eta-Ta2N3 (Pnma): theory against experiment

Bulk modulus
- calculated, r2SCAN meta-GGA: 347 GPa
- lab: 319 GPa (powder, experimental bulk modulus from cited work)